{"formula": "tetragonal NaF2", "sg": "I4/mmm, No. 139", "xc": "DFT (PBE)", "net magnetization [μ_B/atom]": 0.00}
{"formula": "Ca2Ti5O12", "sg": "C2/m", "xc": "r2SCAN meta-GGA", "average volume per atom [Å³ per atom]": 12.6}
{"formula": "orthorhombic YMg2Ga", "sg": "Cmcm, No. 63", "xc": "r2SCAN meta-GGA", "average volume per atom [Å³ per atom]": 24.3}
{"formula": "tetragonal ordered K1.25Na0.75S", "sg": "P-42m, No. 111", "xc": "HSEsol", "calculated smallest direct gap [eV]": 3.44, "density [g/cm³]": 2.03, "energy above the lowest-energy combination of other phases [meV per atom]": 39}
{"formula": "α-sodium aluminate", "xc": "r2SCAN meta-GGA", "density [g/cm³]": 3.63, "energy above the lowest-energy combination of other phases [meV per atom]": 28, "cohesion energy [eV per atom]": 5.37, "experiment": "density = 3.61 g/cm³ (α-NaFeO2 type, high-pressure form, synthesised at 110 kbar and 900 C)"}
{"formula": "orthorhombic Co3O4 (cobalt(II,III) oxide)", "sg": "Pmma, No. 51", "xc": "r2SCAN meta-GGA", "density [g/cm³]": 6.14, "energy above the lowest-energy combination of other phases [meV per atom]": 85, "cohesion energy [eV per atom]": 4.93, "experiment": "Co3O4 (Fd-3m): cohesive energy = 3162 kJ/mol (standard enthalpy of atomisation at 298 K); Co3O4 (cubic, Fd-3m): density = 6.11 g/cm³ (298 K)"}
{"formula": "monoclinic Na3NiSbO5", "sg": "C2/m, No. 12", "xc": "r2SCAN meta-GGA", "remark": "the magnetic order is undecided", "max. atomic moment [μB]": 1.64, "magnetisation μ_0M [T]": 0.00, "FM stabilisation energy against the most favourable competing order [meV per magnetic atom]": 0.0}
{"formula": "TlAlF4", "sg": "I4/mcm", "xc": "DFT (PBE)", "average volume per atom [Å³ per atom]": 14.7, "experiment": "volume = 14.11 Å³/atom (diffraction)"}